DFT results

| Compound | Symmetry | System | Functional | Cell volume per atom [A^3/atom] | measured |
|---|---|---|---|---|---|
| ZnTe | P63/mmc | - | PBEsol | 22.9 | ZnTe (F-43m): volume = 28.08 Å³/atom (diffraction) |
| fcc titanium | - | - | PBEsol | 16.7 | Ti (P63/mmc): volume = 17.66 Å³/atom (diffraction) |
| AlB2-type magnesium diboride | - | - | PBE | 9.6 | volume = 9.68 Å³/atom (diffraction) |
| CsCl-type PdIn | - | - | r2SCAN | 17.4 | - |
| gamma-potassium nitrate | - | at a pressure of 4 GPa | PET-MAD-S 1.6+D3(BJ) (machine-learned potential) | 12.5 | KNO3 (R3m) at ambient pressure: volume = 15.53 Å³/atom (298 K, diffraction) |
| fcc Ir | Fm-3m | at 2.5 GPa | PBEsol | 14.0 | Ir (Fm-3m) at ambient pressure: volume = 14.15 Å³/atom (diffraction) |
| antifluorite magnesium germanide | - | - | PBEsol | 21.4 | - |
| PtIr | No. 123 | - | PET-OMAD-S (machine-learned potential) | 14.5 | - |